tetragonal PtCo2PdNi4 intermetallic (space group No. 115) by r²SCAN => electronic density of states near the Fermi level (within about 0.2 eV) 1.042 states/eV per atom, near-E_F spin polarization -74.34 %, highest spin magnetic moment among all atomic sites 2.031 Bohr magnetons
orthorhombic ZrSc2Pt3Hg3 intermetallic (space group No. 38), at the lattice parameters of ZrSc2Pt3Zn3 by HSE12 => electronic density of states near the Fermi level (within about 0.2 eV) 0.512 states/eV per atom
tetragonal lead iron tantalum oxide (Pb2FeTaO6) (space group No. 123), -1.2% equibiaxial strain in (110) by r2SCAN+SOC (remark: not the ground state) => electronic density of states near the Fermi level (within about 0.2 eV) 0.100 states/eV per atom, highest spin magnetic moment among all atomic sites 4.075 Bohr magnetons, magnitude of the largest atomic orbital magnetic moment 0.026 Bohr magnetons; vs expt.: unstrained Pb2FeTaO6 (alloy, R3m): ordered moment 3.08 μB (for Fe, 10 K, neutron powder diffraction)
orthorhombic Rh3Zn intermetallic (space group No. 44), +0.75% equibiaxial strain in (100) by v2-sregTM => electronic density of states near the Fermi level (within about 0.2 eV) 0.733 states/eV per atom, average Fermi velocity 4.039 10⁵ m/s
monoclinic AsO6Ru2Sc (space group No. 12) by PBEsol => electronic density of states near the Fermi level (within about 0.2 eV) 0.564 states/eV per atom
ZrGe2 (space group P6/mmm) by OFR2 => electronic density of states near the Fermi level (within about 0.2 eV) 0.546 states/eV per atom, average Fermi velocity 6.536 10⁵ m/s, energy relative to the P6222 phase 430.8 meV atom⁻¹
HfZnBi (space group I4/mmm), +3% shear strain between [110] and [001] by PBEsol => electronic density of states near the Fermi level (within about 0.2 eV) 0.450 states/eV per atom, strain-induced change in total energy 2.258 meV atom⁻¹, shear stress 1.099 GPa
MgScSi6 (space group P4/mmm), on the lattice of MgScGa6 by LAK => electronic density of states near the Fermi level (within about 0.2 eV) 0.334 states/eV per atom
tetragonal iron aluminum silicide (Fe6AlSi) (space group No. 123) by WC => electronic density of states near the Fermi level (within about 0.2 eV) 0.564 states/eV per atom, near-E_F spin polarization -53.14 %, highest spin magnetic moment among all atomic sites 2.331 Bohr magnetons
tetragonal bismuth oxide (BiO2) (space group No. 141) by BEEF-vdW => electronic density of states near the Fermi level (within about 0.2 eV) 0.268 states/eV per atom, polycrystalline shear modulus in the Voigt-Reuss-Hill approximation 16.93 GPa, VRH-averaged elastic modulus E 47.98 GPa, energy relative to the C2/c phase 49.86 meV atom⁻¹, Poisson's ratio from the Hill-averaged bulk and shear moduli 0.417
tetragonal Ti3Co5Al2 intermetallic (space group No. 123) by rMS-RPBEl => electronic density of states near the Fermi level (within about 0.2 eV) 0.377 states/eV per atom, near-E_F spin polarization 78.50 %, highest spin magnetic moment among all atomic sites 1.204 Bohr magnetons
A15 SnV3 by rev-vdW-DF2 (remark: doubtful: the average over energy may be far from the value at the Fermi level itself, and can even change the other way) => electronic density of states near the Fermi level (within about 0.2 eV) 1.648 states/eV per atom
cubic Sr (space group No. 229) by LDA => electronic density of states near the Fermi level (within about 0.2 eV) 0.997 states/eV per atom, average Fermi velocity 3.308 10⁵ m/s
hexagonal Mg2AgAl intermetallic (space group No. 194), at the lattice parameters of Mg2CuAl by r²SCAN => electronic density of states near the Fermi level (within about 0.2 eV) 0.257 states/eV per atom
Ti2Co7 (space group Fmmm) by BEEF-vdW => electronic density of states near the Fermi level (within about 0.2 eV) 1.347 states/eV per atom, near-E_F spin polarization -60.61 %, highest spin magnetic moment among all atomic sites 1.403 Bohr magnetons
tetragonal GeNi2Pt2Si (space group No. 99) by PBEsol+SOC => electronic density of states near the Fermi level (within about 0.2 eV) 0.132 states/eV per atom
PtInPb (space group P4/nmm), on the lattice of PtAlIn by HSE12+SOC => electronic density of states near the Fermi level (within about 0.2 eV) 0.239 states/eV per atom
monoclinic nickel germanide (NiGe2) (space group No. 12) by vdW-DF-C09 => electronic density of states near the Fermi level (within about 0.2 eV) 0.334 states/eV per atom
orthorhombic Sr2IrPtGa4 intermetallic (space group No. 38), +0.75% equibiaxial strain in (001) by LDA => electronic density of states near the Fermi level (within about 0.2 eV) 0.442 states/eV per atom
tetragonal YAu4Ag2 intermetallic (space group No. 139) by r²SCAN => electronic density of states near the Fermi level (within about 0.2 eV) 0.471 states/eV per atom
CaIn2 (space group P63/mmc) by LAK => electronic density of states near the Fermi level (within about 0.2 eV) 0.118 states/eV per atom
orthorhombic TaCoIrAl5 intermetallic (space group No. 25) by r2SCAN+rVV10 => electronic density of states near the Fermi level (within about 0.2 eV) 0.457 states/eV per atom
Sr2Zn3Al5 (space group P-4m2), -1.5% biaxial strain in the (110) plane by LAK (remark: doubtful) => electronic density of states near the Fermi level (within about 0.2 eV) 0.312 states/eV per atom
HgO (space group P63mc) by r2SCAN-L => electronic density of states near the Fermi level (within about 0.2 eV) 0.085 states/eV per atom
trigonal Co3CuAl4 intermetallic (space group No. 156) by PBEsol+SOC => electronic density of states near the Fermi level (within about 0.2 eV) 0.854 states/eV per atom, highest spin magnetic moment among all atomic sites 1.388 Bohr magnetons, magnitude of the largest atomic orbital magnetic moment 0.073 Bohr magnetons
rhombohedral CoGe2NiSi2 (space group No. 160) by LDA (VWN) => electronic density of states near the Fermi level (within about 0.2 eV) 0.237 states/eV per atom
orthorhombic manganese boride (MnB4) (space group No. 58) by v2-sregTM => electronic density of states near the Fermi level (within about 0.2 eV) 0.134 states/eV per atom, near-E_F spin polarization -25.86 %, highest spin magnetic moment among all atomic sites 0.616 Bohr magnetons
PbHgS2 (space group P3m1), on the lattice of SnHgS2 by PBEsol => electronic density of states near the Fermi level (within about 0.2 eV) 0.135 states/eV per atom, C11 68.53 GPa, C12 31.09 GPa, C13 2.96 GPa, C33 -4.66 GPa, C44 -2.49 GPa
HfPdNiAl (space group F-43m) by r²SCAN => electronic density of states near the Fermi level (within about 0.2 eV) 0.616 states/eV per atom, average Fermi velocity 4.384 10⁵ m/s
TiSe3 (space group Cmcm), on the lattice of TiS3 by r2SCAN+rVV10 => electronic density of states near the Fermi level (within about 0.2 eV) 0.219 states/eV per atom
tetragonal Zr2CdAl intermetallic (space group No. 123) by HSE06 => electronic density of states near the Fermi level (within about 0.2 eV) 0.462 states/eV per atom, average Fermi velocity 6.416 10⁵ m/s
trigonal C2Ga2TiZr3 (space group No. 156) by PBEsol => electronic density of states near the Fermi level (within about 0.2 eV) 0.356 states/eV per atom, polycrystalline shear modulus in the Voigt-Reuss-Hill approximation 96.84 GPa, VRH-averaged elastic modulus E 235.4 GPa, C11 285.1 GPa, C12 72.79 GPa, C13 72.42 GPa